Crystal; Space group; Method; Net moment [μB per atom]; lab value
monoclinic Zr2CrAg2S6; P2/c; r2SCAN meta-GGA; 0.0; -
orthorhombic CoZr2B6; Pbam; r2SCAN meta-GGA; 0.0; -
monoclinic CrCaP4O12; C2/c; r2SCAN+U; 0.2; -
tetragonal Ni4GdP2; P4_2/mnm; r2SCAN meta-GGA; 0.0; -
Sr2YCu2NbO8; P4/mmm; r2SCAN meta-GGA; 0.0; -
rhombohedral CuF3; R-3c; r2SCAN meta-GGA; 0.0; -
monoclinic U2MgCs2S6; C2/m; r2SCAN+rVV10; 0.4; -
GdI4; C2/m; r2SCAN+rVV10; 0.0; -
ZrMo2Mn9; Cm; r2SCAN meta-GGA; 0.4; -
orthorhombic Pt2FeCa2; Immm; r2SCAN meta-GGA; 0.0; -
trigonal Ni2HgF6; P-31m; r2SCAN+U; 0.0; -
Ti3Pd2Sn3; P-62m; r2SCAN meta-GGA; 0.0; -
trigonal CeLaSiCl2; P3m1; r2SCAN+rVV10; 0.0; -
tetragonal EuHI; P4/nmm; r2SCAN+rVV10; 2.3; -
tetragonal MnCuRb2Br6; I4/mmm; r2SCAN+U+rVV10; 0.4; -
cubic Cr4GaNiSe8; F-43m; r2SCAN meta-GGA; 0.0; -
triclinic C7H13FeNO9; P-1; r2SCAN+U+rVV10; 0.0; -
tetragonal Pt14VMg; P4/mmm; r2SCAN meta-GGA; 0.0; -
orthorhombic Mn6O7F5; Amm2; r2SCAN+U; 0.1; -
orthorhombic PdMnAs2; Pmn2_1; r2SCAN meta-GGA; 0.9; -
monoclinic MnCeK2O4; P2/m; r2SCAN+U; 0.0; -
monoclinic GaCuLaSrO5; Cm; r2SCAN meta-GGA; 0.0; -
LiSrVF6; P-31c; r2SCAN+U; 0.2; -
orthorhombic RhUGe2; Immm; r2SCAN meta-GGA; 0.0; saturation moment per atom = 0.192 μB (single crystal, 2 K, SQUID magnetometry)